Calculated properties

Compound; Space group; Case; Functional; Result; expt.
BaGe2PPt; #107; -; r2SCAN; magnetic moment 0.00 μB per atom; -
AlRhTe; #164; no spin; r2SCAN+rVV10; volume 22.0 Å³ per atom; -
CaO6Si2V; #15; -; HSE06; volume 11.4 Å³ per atom; -
BO3Sb; #33; compare: mixture; PBEsol against the same mixture; energy in PBEsol above the mixture of its competing phases 58 meV per atom; -
HO5PZn2; #58; -; r2SCAN+rVV10; volume 10.9 Å³ per atom; HO5PZn2 (P-1): volume 10.82 Å³/atom (diffraction)
AgGd3Mg5; #189; -; PBE; formation energy -0.11 eV per atom; -
CaGe2Zn2; #139; -; r2SCAN+rVV10; formation energy -0.38 eV per atom; -
Cd2Ga3CrO8; R-3m; -; r2SCAN+U; magnetic moment 0.00 μB per atom; -
CLi2O3; #36; -; r2SCAN0; calculated band gap 8.87 eV; CLi2O3 (C2/c): optical gap 7.5 eV (roughly, between 7.1 and 7.6 eV by the onset's assumed shape, at 295 K, by reflection electron energy loss spectroscopy)
BeCaSi; #194; -; PBE; "density 2.25 g/cm³; cohesive energy 3.74 eV/atom; states at Fermi level 0.28 per eV per atom"; -
Cl3CrRb; #14; -; r2SCAN+U+rVV10; "largest atomic moment 3.42 μB; magnetisation 0.00 T; lead of parallel spins over the best other order -3 meV per magnetic atom"; -
SrP2O6; Pc; -; r2SCAN; "density 3.32 g/cm³; energy above competing phases 51 meV/atom; cohesive energy 5.53 eV/atom"; SrP2O6 (amorphous): density 3.2 g/cm³
AgBiLa4O4; #65; -; PBE; formation energy -2.58 eV per atom; -
MnO5Sr4; #12; -; r2SCAN+U; volume 16.9 Å³ per atom; -
AuRbSe; #67; -; r2SCAN+rVV10; formation energy -0.72 eV per atom; -
AgCu3Ge4O12; P2/m; -; r2SCAN; volume 12.6 Å³ per atom; -